DFT results

When orthorhombic Sn3Pb3Si2 (Pmm2, No. 25) (external pressure of 0.5 GPa) is calculated with PET-OMat-S (machine-learned potential), the volume is 34 Å³/atom.

When Mn2SSe (P-6m2) (at 4 GPa) is calculated with LDA, the volume is 13 Å³/atom.

When ScNi3 (Pm-3m) (on the lattice of ScPt3) is calculated with LDA, the density of states within about 0.2 eV of the Fermi level is 1.482 states/eV per atom, the mean Fermi velocity is 1.676 10⁵ m/s, the spin polarisation near the Fermi level is -18.86 % and the largest spin moment on one atom is 0.098 μB.

When wurtzite AlN (P63mc) (+1% biaxial strain in the (10-10) plane) is calculated with PBEsol, the electron effective mass is 0.29 m_e.

When monoclinic In2Al8P5Sb5 (Cm, No. 8) ([010] axis strained uniaxially by +1.5%) is calculated with PBE, the hole mass (harmonic mean over directions) is 0.336 m_e, the energy relative to the unstrained cell is 1.569 meV/atom and the uniaxial stress, positive in tension is 1.282 GPa.

When orthorhombic CdZn3Se3Te (Pmm2, No. 25) is calculated with PBE, the volume is 27 Å³/atom.

We ran rigid-ion Morse (force field) on MgZnSi2O6 (Cm) (-1% uniaxial strain along [010]) and found that its energy relative to the unstrained cell is 0.971 meV/atom and its uniaxial stress, positive in tension is -3.120 GPa.

When CdZnS2 (R3m) (on the lattice of CdZnSe2) is calculated with LDA, the lowest optical phonon at the zone centre (negative if imaginary) is 61.85 cm⁻¹.

We ran LDA on hexagonal silicon carbide (P6_3/mmc, No. 194) and found that its formation energy is 0.5 eV/atom. As measured, SiC (F-43m) has a formation enthalpy of -73.1 kJ/mol (give or take 0.033, at 298 K).

When monoclinic LaBi3O8 (Cm, No. 8) is calculated with PBEsol, the lattice constant a is 15.43 Å, the lattice constant b is 4.137 Å, the lattice constant c is 5.588 Å, the density is 8.323 g/cm³, the mean distance to the nearest neighbour is 2.135 Å and the β of the conventional cell is 90.48 °.

When a sheet of BaBi2Te4 (same cell size and shape as PbBi2Te4) is calculated with PBEsol, the electron affinity is 4.4 eV.

We ran PBE+D3(BJ) on trigonal In4Te2SeS (P3m1, No. 156) (-4.5% biaxial strain in (0001), no Poisson relaxation) and found that its mean distance to the nearest neighbour is 2.683 Å, its shortest distance from S to its first shell of neighbours is 2.553 Å and its longest distance from S to its first shell of neighbours is 2.553 Å.

When rhombohedral SrAl2ZrO6 (R32, No. 155) is calculated with PBE, the volume is 11 Å³/atom.

We ran WC on HfO2 (P42/nmc) (remark: doubtful) and found that its hole mass (harmonic mean over directions) is 1.232 m_e.

When trigonal RbAgCl2 (P-3m1, No. 164) is calculated with PBEsol, the lowest optical phonon at the zone centre (negative if imaginary) is 53.54 cm⁻¹.

We ran PBE+U on orthorhombic Rb2EuTl7 (Cmcm, No. 63) and found that its formation energy is -0.2 eV/atom.

When Cd2Zn3S3Te2 (R3m) (+1% biaxial strain in the (11-20) plane, other dimensions held) is calculated with CHGNet 0.3.0+D3(BJ) (machine-learned potential), the energy relative to the unstrained cell is 1.646 meV/atom and the mean in-plane stress, positive in tension is 1.023 GPa.

We ran PBEsol on vacancy-ordered double perovskite Rb2SnBr6 (Fm-3m) and found that its electron effective mass is 0.30 m_e.

When cubic ordered MgS0.5Se0.5 (F-43m, No. 216) is calculated with LDA, the energy relative to the P-4m2 order is 1.823 meV/atom.

We ran r2SCAN on rhombohedral Co3PdGeSi3 (R3, No. 146) and found that its density of states within about 0.2 eV of the Fermi level is 0.426 states/eV per atom.

We ran r2SCAN on rhombohedral Au3AsSe3 (R3c, No. 161) and found that its electron effective mass is 0.28 m_e.

We ran PBE on cubic SnOS (P2_13, No. 198) and found that its bulk modulus is 89 GPa.

When rhombohedral Ru2Cu5Al5 (R3, No. 146) ((0001) in-plane biaxial strain of +1%) is calculated with PBE, the lattice constant a is 4.732 Å, the lattice constant c is 25.57 Å, the density is 6.578 g/cm³, the mean distance to the nearest neighbour is 2.539 Å, the shortest distance from Ru to its first shell of neighbours is 2.505 Å and the longest distance from Ru to its first shell of neighbours is 2.774 Å.

We ran PBEsol on a sheet of BiScSTe2 (in-plane strain: +3%, biaxial) and found that its calculated smallest direct gap is 0.811 eV.

We ran PBEsol on hexagonal Ni7AuIn4 (P-6m2, No. 187) (external pressure of 12 GPa) and found that its density of states within about 0.4 eV of the Fermi level is 0.614 states/eV per atom.

We ran PBE on CdB2ZrO6 (R-3) (+2% biaxial strain in the (0001) plane) and found that its lattice constant a is 5.044 Å, its lattice constant c is 15.59 Å, its density is 4.659 g/cm³, its mean distance to the nearest neighbour is 1.565 Å, its shortest distance from O to its first shell of neighbours is 1.392 Å and its longest distance from O to its first shell of neighbours is 1.392 Å.

We ran SCAN on cubic calcium chloride (Fm-3m, No. 225) and found that its shear modulus (Hill average) is 11.20 GPa, its Young's modulus (Hill average) is 30.90 GPa, its elastic constant C11 is 97.01 GPa, its elastic constant C12 is 15.35 GPa and its elastic constant C44 is 2.77 GPa.

When orthorhombic ordered NiGe0.5Si0.5 (Pmm2, No. 25) (+2.4% axial strain along [100] at fixed cross-section) is calculated with PET-OMat-S (machine-learned potential), the energy relative to the unstrained cell is 3.435 meV/atom and the uniaxial stress, positive in tension is 3.620 GPa.

We ran vdW-DF on NbWN2Cl2 (Cm) and found that its formation energy is -0.7 eV/atom.

We ran HSE06@PBE on monoclinic Ba2BiTaO6 (C2/m, No. 12) ((100) in-plane biaxial strain of -1%) (remark: doubtful: the step to a band edge, which was taken from another method's bands, may not hold here) and found that its calculated smallest direct gap is 3.610 eV. Measurements on Ba2BiTaO6 (R-3) find a band gap of 3.2 eV (film, 40 nm, optical absorption).

When Sn2GeSiO8 (P2/m) (+4.5% biaxial strain in the (001) plane) is calculated with PBEsol, the volume is 11 Å³/atom.

When HfGeO4 (P-4m2) (on the lattice of HfZrO4) is calculated with PBE, the calculated smallest direct gap is 0.179 eV.